[r²SCAN] Li3VO4 (I-42m): theoretical lowest direct band-gap energy E_dir = 4.532 eV; vs experiment: Li3VO4 (Pmn21): optical gap 3.87 eV (single crystal, UV-visible transmission edge)
[PET-OMat-S (machine-learned potential)] Ti2PdPtZn2In2 (P-4m2) (remark: without LO-TO splitting): ω_max(Γ) = 223 cm⁻¹
[OFR2] Ca2InSn (P4/mmm): D(E) averaged from about 0.2 eV below to about 0.2 eV above EF = 0.335 states/eV per atom
[GFN1-xTB (tight binding)] ordered Ga0.5Al0.5P (R3m), under biaxial strain of -0.75% in the (0001) plane: lowest optical phonon frequency at Γ (imaginary shown as negative) = 81.94 cm⁻¹
[HISS] Ga3PAsSb (P3m1): electron effective mass m* = 0.16 m_0
[r²SCAN] LiNi4Sb (F-43m): volume = 12.6 Å3/atom
[HISS] CdHgSeS (Cc): volume = 26.9 Å3/atom
[HSE12] Ag2AuTlTiO4 (P-42m) (remark: without LO-TO splitting): ω_max(Γ) = 671 cm⁻¹
[rev-vdW-DF2] Hf2SSe2Te (P3m1) (remark: doubtful: it includes the strain energy of another functional's geometry): ΔEf = -1.30 eV/atom
[HSE] HfZr2Ru3Fe3Si3 (Imm2): mass per unit volume = 9.242 g/cm³, nearest-neighbor distance averaged over all atoms = 2.606 angstrom, cell parameter a = 4.265 angstrom, b lattice parameter = 12.79 angstrom, unit cell dimension c = 6.032 angstrom, average distance between Zr and its 8 nearest neighbours = 2.614 angstrom
[r²SCAN] Zr3O (R-3c) (remark: without LO-TO splitting): ω_max(Γ) = 438 cm⁻¹
[r²SCAN] CuHg2InTe4 (I-42m): bulk modulus B0 = 44 GPa